{"formula": "monoclinic ordered Zr0.25Ti0.75O2", "sg": "Pm", "case": "neutral V_O (site 8 of 8), 24-atom cell", "xc": "GGA-PBEsol", "average outward movement of the atoms coordinating the defect site [Å]": -0.041, "max. displacement of host atoms [Å]": 0.356}
{"formula": "tetragonal V2ON", "sg": "P4/mmm", "xc": "DFT-LDA", "density of electronic states g(E) within roughly 0.4 eV on either side of the Fermi level [states/eV per atom]": 0.926, "mixing energy relative to VO and VN in the Fm-3m structure [meV per atom]": -14.80}
{"formula": "tetragonal TiTaC2 (110) surface", "sg": "P4/mmm", "case": "6.6 Å film", "xc": "PET-MAD-S 1.6 (machine-learned potential)", "γ_surf [J m-2]": 1.85}
{"formula": "GaAl3N3P", "sg": "P3m1", "case": "(11-20) surface, 8.3 Å film", "xc": "GGA-PBE", "mean nearest-neighbour distance [Å]": 1.929, "geometric slab thickness excluding atomic radii [Å]": 8.158, "shortest interatomic distance d_min [Å]": 1.786}
{"formula": "tetragonal ordered Mg0.75Zn0.25O (110) surface", "sg": "P4/mmm", "case": "8.5 Å film", "xc": "GGA-PBEsol", "VBM depth below vacuum [eV]": 4.83}
{"formula": "RuCuAl4", "sg": "I422", "case": "(100) surface, 8.9 Å film", "xc": "PET-OMat-S (machine-learned potential)", "γ_surf [J m-2]": 1.56}
{"formula": "3R-MoSSe", "xc": "PET-OMat-S+D3(BJ) (machine-learned potential)", "mean atomic volume [Å³ per atom]": 18.5}
{"formula": "tetragonal Ni3IrGe2Si2 (100) surface", "sg": "I4mm", "case": "6.9 Å film", "xc": "GGA-PBE", "γ_surf [J m-2]": 0.96}
{"formula": "tetragonal BPS4", "sg": "I-4", "xc": "DFT-LDA", "bulk elastic modulus [GPa]": 46}
{"formula": "PdNiGe2", "sg": "Pmn21", "case": "(100) surface, 14.3 Å film", "xc": "GGA-PBE", "γ_surf [J m-2]": 1.19}
{"formula": "HfSeTe", "sg": "P3m1", "xc": "PBE+D3(BJ)", "density of electronic states g(E) within roughly 0.2 eV on either side of the Fermi level [states/eV per atom]": 0.220, "average band velocity magnitude at E_F [10⁵ m/s]": 4.163}
{"formula": "monoclinic TiAg", "sg": "C2/m", "xc": "PET-MAD-S 1.6 (machine-learned potential)", "formation enthalpy [eV/atom]": 0.12, "experimental value": "TiAg (P4/nmm): formation enthalpy -3.199 kJ/mol (powder, direct synthesis calorimetry)"}
{"formula": "SnGeSi2O8", "sg": "Cmm2", "case": "H substituting for O (next to 1 Ge, 1 Si and 1 Sn), 6.25% H", "xc": "GGA-PBEsol", "remark": "doubtful", "net μ_spin per cell [Bohr magnetons]": 0.117, "largest on-site spin moment [Bohr magnetons]": 0.030}
{"formula": "trigonal LaY2LuO6", "sg": "P3m1", "case": "neutral V_O (next to 3 La, 6 O and 3 Y), 30-atom cell, from the pure elements", "xc": "SevenNet-l3i5 (machine-learned potential)", "formation energy [eV]": 6.88}
{"formula": "orthorhombic Mg3TeSe2", "sg": "Cmc2_1", "xc": "WC", "remark": "doubtful: it includes the strain energy of another functional's geometry", "mixing energy relative to MgTe and MgSe in the P63mc structure [meV per atom]": 5.629}
{"formula": "monoclinic IrCoGeSi (100) surface", "sg": "P2_1", "case": "18.4 Å film", "xc": "MACE-MPA-0 (machine-learned potential)", "γ_surf [J m-2]": 1.43}